Simulation summary

With PBEsol+U, we obtain for DyCoAl₂ in Cmcm, orthorhombic a magnetic moment of 1.29 μB per atom. Calculations on Zr₄MoGa in P4/mcc, tetragonal with DFT (LDA) (remark: doubtful: it includes the strain energy of another functional's geometry) yield a formation energy of -0.19 eV per atom. Calculations on BaCu2TiS4 in I222 (at 3 GPa) with DFT (LDA) yield a hole mass (harmonic mean over directions) of 0.367 m_e. Calculations on NbCu3Al8 in C222 (at 12 GPa) with WC yield a volume of 14.5 Å³ per atom. Calculations on Cr₆InSi in Pm3̄, cubic (+2% biaxial strain in the (001) plane) with DFT-PBEsol yield a density of states within about 0.2 eV of the Fermi level of 0.644 states/eV per atom, an energy relative to the unstrained cell of 12.47 meV/atom and a mean in-plane stress, positive in tension of 7.906 GPa. With DFT-PBEsol, we obtain for FeB in I4₁/amd, tetragonal (at 10 GPa) a density of states within about 0.2 eV of the Fermi level of 0.716 states/eV per atom, a spin polarisation near the Fermi level of -64.96 % and a largest spin moment on one atom of 1.321 μB. Experiment gives FeB (Pnma) at ambient pressure an ordered moment of 1.1 μB (for Fe, 4 K, magnetisation). Calculations on MnFe5GeGa in Amm2 (+1.5% uniaxial strain along [010]) with MACE-MPA-0 (machine-learned potential) yield a volume of 12.2 Å³ per atom. Calculations on Rb2KNb3O9 in P3m1 (at 3 GPa) with revPBE0 yield an onset of strong absorption (10 per μm) of 5.538 eV, a reflectance at 589 nm of 12.83 %, a refractive index at 589 nm of 2.116, an extinction coefficient at 589 nm of 0.000, a refractive index at 193 nm of 2.803 and an extinction coefficient at 193 nm of 1.138. Calculations on TaWV₂S₈ in Pmm2, orthorhombic (spins ferromagnetic) with r2SCAN+D3(BJ) yield a magnetic moment of 0.22 μB per atom. With vdW-DF-C09, we obtain for CrPd₂Cu₆ in C2/m, monoclinic (remark: doubtful: it includes the strain energy of another functional's geometry) a formation energy of 0.02 eV per atom. Calculations on RuCu₃Ga₅ in I4̄m2, tetragonal (at 10 GPa) with DFT (r2SCAN) yield a reflectance at 589 nm of 61.41 %, a refractive index at 589 nm of 3.377, an extinction coefficient at 589 nm of 3.980, a refractive index at 193 nm of 1.148 and an extinction coefficient at 193 nm of 2.136. Calculations on MgZn₄Se₄Te in Imm2, orthorhombic (-3.6% biaxial strain in the (001) plane) with PET-MAD-S 1.6+D3(BJ) (machine-learned potential) yield a volume of 23.3 Å³ per atom. Calculations on BaLi₄P₂ in R3̄m, rhombohedral with DFT (LDA) yield a calculated smallest direct gap of 1.171 eV. Calculations on CuGa₂PS₂ in I4̄m2, tetragonal with DFT (LDA) yield a formation energy of -0.62 eV per atom. Calculations on Ta2RhPt in Cmmm with PBEsol+DMFT yield a calculated band gap of 0.00 eV. Calculations on CH₄N₂Te in Pnma, orthorhombic with HSE06+D3 (remark: doubtful) yield a hole mass (harmonic mean over directions) of 2.136 m_e.